First-principles data

Q: What does hybrid DFT (HSE06) give for a (010)-oriented surface of ordered PbS0.25Se0.75 in C2/m, #12 (6.4 Å film)?
A: The specific surface energy is 0.47 J m-2.

Q: What does DFT (r2SCAN) give for the (010) surface of Cs4PtO4 in C2/m (9.9 Å film)?
A: The nearest-neighbor distance averaged over all atoms is 2.332 Å, the film thickness (nucleus to nucleus) is 9.117 Å and the minimum distance between any two atoms is 1.877 Å.

Q: What does DFT (PBEsol) give for ordered Mg0.25Zn0.75O in Cmmm, #65?
A: The computed largest Eg near the Fermi energy is 1.324 eV and the computed E_gap (HOMO-LUMO) is 1.324 eV.
As measured, Mg0.25Zn0.75O (alloy, wurtzite, P63mc) has a band gap of 3.8 eV (film, 300 K, optical absorption).

Q: What does DFT (r2SCAN) give for substitutional silver on the hafnium site (AgHf) in tetragonal perovskite strontium hafnate (1 in 6)?
A: The a-axis lattice constant is 5.741 Å, the cell length c is 8.203 Å, the average distance from the impurity site to the 6 nearest atoms is 2.077 Å and the atomic volume change ΔΩ/Ω0 is -0.499 %.

Task: estimate the HSEsol result for substitutional iodine on the sulfur site (I_S) (site 2 of 3) in pentavanadium octasulfide (V5S8) in C2/m, #12 (1 in 16) (remark: doubtful: the cell isn't fully relaxed).
Answer: electronic DOS in a window of about ±0.4 eV centered on the Fermi energy 0.040 states/eV per atom, near-EF spin polarization 91.44 %, net magnetic moment of the simulation cell (spin only) 19 Bohr magnetons and maximum atom-resolved spin moment 1.972 Bohr magnetons

Q: What does optB88-vdW give for lithium hexahydridoplatinate(IV) (Li2PtH6) in Fm-3m, #225?
A: The computed minimum direct band gap is 4.582 eV.

Task: estimate the PET-OMat-S (machine-learned potential) result for a neutral selenium monovacancy (VSe) (site 2 of 2) in CsRbLi2Se2 in P4mm, #99 (48-atom cell, from the pure elements).
Answer: formation energy 3.98 eV

Task: estimate the SevenNet-l3i5 (machine-learned potential) result for Zr5Zn in P4/mmm, #123.
Answer: heat of formation -0.08 eV per atom

Q: What does r2SCAN-L give for a film with its surfaces parallel to the (100) planes of HfAgZn (about 8 Å thick (on the ordered crystal's own axes), with Au for the outermost Ag)?
A: The computed band gap Eg is 0.00 eV.

Task: estimate the DFT (PBEsol) result for a (10-11)-oriented surface of Co2Pd3 in R-3m, #166 (4.6 Å film).
Answer: computed band gap Eg 0.00 eV

Q: What does PET-OMat-S (machine-learned potential) give for BaHfSe3 in P-1, #2?
A: The volume per atom is 30.0 Å³/atom.

Task: estimate the HSE06+D3 result for a sheet of Zr2Sn2S7Se in Pm (1 layer).
Answer: nearest-neighbor distance averaged over all atoms 2.548 Å, thickness between the outermost atoms 3.052 Å, a-axis lattice constant 6.441 Å and cell length b 7.323 Å

Q: What does optB88-vdW give for Sc2SnN in P63/mmc (remark: doubtful: it includes the strain energy of another functional's geometry)?
A: The heat of formation is -1.40 eV per atom.

Task: estimate the hybrid DFT (HSE06) result for a neutral gallium monovacancy (VGa) (site 2 of 5) in ordered BaIn0.5Ga3.5 in P-4m2, #115 (30-atom cell).
Answer: electronic DOS in a window of about ±0.4 eV centered on the Fermi energy 0.243 states/eV per atom

Task: estimate the DFT (r2SCAN) result for the (11-20) surface of MgCd2Hg2Te5 in R3m (4.6 Å film).
Answer: VBM depth below vacuum 5.53 eV

Task: estimate the DFT (PBEsol) result for a (10-10)-oriented surface of ScRh4Ga3 in R-3m, #166 (6.2 Å film).
Answer: electronic DOS in a window of about ±0.2 eV centered on the Fermi energy 0.493 states/eV per atom

Q: What does SG4 give for In5AlAs2P2Sb2 in Pm, #6?
A: The volume per atom is 28.3 Å³/atom.

Task: estimate the r2SCAN+SOC result for BaSrPt in F-43m (remark: doubtful: it includes the strain energy of another functional's geometry).
Answer: heat of formation -0.63 eV per atom

Q: What does r2SCAN+D3(BJ)+SOC give for a neutral S-on-C antisite (next to 6 Zr) in HfZrCS in P-3m1 (32-atom cell)?
A: The electronic DOS in a window of about ±0.4 eV centered on the Fermi energy is 0.259 states/eV per atom.

Q: What does DFT (PBEsol) give for a (11-20)-oriented surface of Ba2Pd6AlSb in R-3m, #166 (13.7 Å film) (remark: doubtful: the cells may differ in a second way, such as a distortion that only some of them made, so their differences needn't come from the stated change)?
A: The work function φ is 4.04 eV.

Task: estimate the optB88-vdW result for a neutral Ba vacancy (site 1 of 2) in Ba3As2P in P-62m (36-atom cell) (remark: doubtful: the moment doesn't fit the electron count, so bands are partly filled on this k-mesh).
Answer: computed E_gap (HOMO-LUMO) 0.000 eV

Task: estimate the DFT (r2SCAN) result for a neutral lanthanum monovacancy (VLa) (site 1 of 3) in La5Si2Sb in Fmmm, #69 (32-atom cell, from the pure elements) (remark: doubtful: the cells may differ in a second way, such as a distortion that only some of them made, so their differences needn't come from the stated change).
Answer: formation energy 0.51 eV

Q: What does DFT (r2SCAN) give for a neutral Ag vacancy in Mg5Ag2Zn in Pbam (32-atom cell)?
A: The mean radial shift ⟨Δr⟩ of the defect's first neighbours (negative if inward) is 0.002 Å and the largest displacement of a host atom is 0.186 Å.

Q: What does DFT (PBEsol) give for a (110)-oriented surface of Pd7Au3 in C2/m, #12 (7.6 Å film)?
A: The electronic DOS in a window of about ±0.2 eV centered on the Fermi energy is 1.507 states/eV per atom.